Simulation summary

Mg4TiN4 (space group P-43m) by PBEsol -> bulk modulus 134 GPa
Ba₃Bi₂O₆ (barium bismuth oxide) (space group I4/mmm) by PBEsol -> bulk modulus 78 GPa
RuNiSi2 (space group P4/mmm) by PET-OMat-S (machine-learned potential) -> bulk modulus 208 GPa
trigonal selenium (space group P3₂21) by revPBE+D3(BJ) -> bulk modulus 35 GPa; vs measured: bulk modulus = 8.3 GPa (298 K)
half-Heusler titanium nickel tin by MACE-MPA-0+D3(BJ) (machine-learned potential) -> bulk modulus 143 GPa; vs measured: bulk modulus = 124.9 GPa
TiSi (space group Fm-3m) by LDA -> bulk modulus 130 GPa
Cd₇Se₂Te₅ (space group R3m) by PET-OMat-S (machine-learned potential) -> bulk modulus 37 GPa
Al2SbAs (space group P-4m2) by PBEsol -> bulk modulus 62 GPa